Simulation summary

double perovskite Ba2NiOsO6; DFT-LDA; near-Fermi-level density of states (DOS, window half-width ≈ 0.4 eV): 0.666 states/eV per atom; spin polarization near E_F: 7.15 %; max. atomic spin moment m_s: 1.465 μB; vs measured: ordered moment = 2.13 μB (for Ni, 5 K, neutron powder diffraction in 45 kOe)
Ga2Al2N3As [P1], S substituting for As (next to 1 Al and 3 Ga), 1 in 4; HSE12; near-Fermi-level density of states (DOS, window half-width ≈ 0.4 eV): 0.058 states/eV per atom
PdCoO2 delafossite; GGA-PBEsol; near-Fermi-level density of states (DOS, window half-width ≈ 0.4 eV): 0.320 states/eV per atom
Ti4C3As [P63/mmc]; WC; near-Fermi-level density of states (DOS, window half-width ≈ 0.4 eV): 0.361 states/eV per atom
Y2CoZn [Fm-3m], neutral Co-on-Zn antisite, 32-atom cell; r²SCAN; near-Fermi-level density of states (DOS, window half-width ≈ 0.4 eV): 0.618 states/eV per atom; spin polarization near E_F: 2.88 %; M_tot per cell: 5.595 μB; max. atomic spin moment m_s: 1.549 μB
In2Ga2N3As [R3m, rhombohedral], neutral missing nitrogen atom (next to 1 Ga), supercell size: 32 atoms; HSE; near-Fermi-level density of states (DOS, window half-width ≈ 0.4 eV): 0.104 states/eV per atom
InGa2Te4 [I-4, tetragonal], neutral missing gallium atom, supercell size: 35 atoms; HSE12s; near-Fermi-level density of states (DOS, window half-width ≈ 0.4 eV): 0.252 states/eV per atom
SrCr2As2 [I4/mmm, tetragonal]; vdW-DF-C09 (remark: not the ground state); near-Fermi-level density of states (DOS, window half-width ≈ 0.4 eV): 0.738 states/eV per atom; spin polarization near E_F: -11.74 %; max. atomic spin moment m_s: 2.495 μB; vs measured: ordered moment = 1.9 μB (polycrystal, for Cr, 12 K, neutron powder diffraction)
Zr3RuRh2 [P4/mmm], Mn substituting for Ru, 1 in 4; HSE; near-Fermi-level density of states (DOS, window half-width ≈ 0.4 eV): 0.586 states/eV per atom
CoPd2Ge8 [P-1, triclinic]; r2SCAN+rVV10; near-Fermi-level density of states (DOS, window half-width ≈ 0.4 eV): 0.368 states/eV per atom
NiCuS4, 2D form; HSE; near-Fermi-level density of states (DOS, window half-width ≈ 0.4 eV): 0.312 states/eV per atom
Fe3Co3Ni2 [R-3m, rhombohedral], platinum substituting for nickel, doped with 12.5% platinum; GGA-PBEsol; near-Fermi-level density of states (DOS, window half-width ≈ 0.4 eV): 1.301 states/eV per atom; spin polarization near E_F: -32.24 %; M_tot per cell: 53.48 μB; max. atomic spin moment m_s: 2.591 μB
Rh3Pt5 [I4/mmm, tetragonal], zinc substituting for platinum (next to 6 Pt and 6 Rh), sublattice concentration 1/20; r²SCAN; near-Fermi-level density of states (DOS, window half-width ≈ 0.4 eV): 1.421 states/eV per atom
B3NPAs [Cm, monoclinic], neutral missing boron atom (next to 2 N), supercell size: 24 atoms; optB86b-vdW; near-Fermi-level density of states (DOS, window half-width ≈ 0.4 eV): 0.189 states/eV per atom
YRhAu2 [I-4m2, tetragonal], neutral xenon interstitial, supercell size: 32 atoms; r²SCAN (remark: doubtful: a label or description may not fit the structure that was computed); near-Fermi-level density of states (DOS, window half-width ≈ 0.4 eV): 0.378 states/eV per atom
ZrNbN2 [P6_3mc, hexagonal], neutral hydrogen interstitial, supercell size: 32 atoms; vdW-DF2; near-Fermi-level density of states (DOS, window half-width ≈ 0.4 eV): 0.391 states/eV per atom
Ti6Ga2C [P-62m, hexagonal], neutral antisite carbon on the gallium sublattice, supercell size: 27 atoms; SOGGA11; near-Fermi-level density of states (DOS, window half-width ≈ 0.4 eV): 0.929 states/eV per atom
Zr5Ru6Al [Immm, orthorhombic], neutral antisite ruthenium on the zirconium sublattice (site 3 of 3), supercell size: 24 atoms; DFT-LDA; near-Fermi-level density of states (DOS, window half-width ≈ 0.4 eV): 0.550 states/eV per atom
AlTaNbW5 [Pm, monoclinic]; HSE; near-Fermi-level density of states (DOS, window half-width ≈ 0.4 eV): 0.455 states/eV per atom; AlTa2W5–AlNb2W5 mixing energy (Pm endmembers as reference): -0.415 meV/atom
Fe3Ni2Pt4 [Imm2, orthorhombic]; GGA-PBEsol; near-Fermi-level density of states (DOS, window half-width ≈ 0.4 eV): 0.929 states/eV per atom; spin polarization near E_F: -31.49 %; max. atomic spin moment m_s: 2.876 μB; Fe5Pt4–Ni5Pt4 mixing energy (I4/mmm endmembers as reference): -60.84 meV/atom
La2Pd2Bi [P4/mbm], neutral Pd vacancy, 30-atom cell; DFT-LDA; near-Fermi-level density of states (DOS, window half-width ≈ 0.4 eV): 0.650 states/eV per atom
Ni7AgB4 [Imma, orthorhombic], middle impurity pair; HSE; near-Fermi-level density of states (DOS, window half-width ≈ 0.4 eV): 0.359 states/eV per atom
In5Sn3 [P4/mmm, tetragonal], silver substituting for indium (site 1 of 3), sublattice concentration 1/20; GAM (remark: doubtful); near-Fermi-level density of states (DOS, window half-width ≈ 0.4 eV): 0.471 states/eV per atom
WTiMo2S8 [P3m1], neutral S vacancy (site 7 of 8), 36-atom cell; HSE06+D3(BJ); near-Fermi-level density of states (DOS, window half-width ≈ 0.4 eV): 0.102 states/eV per atom